Simulation summary

formula & theory & average volume per atom [Å^3/atom] & expt. \\
\hline
zinc-blende ZnSe & vdW-DF-C09 & 23.2 & volume 22.76 Å³/atom (diffraction) \\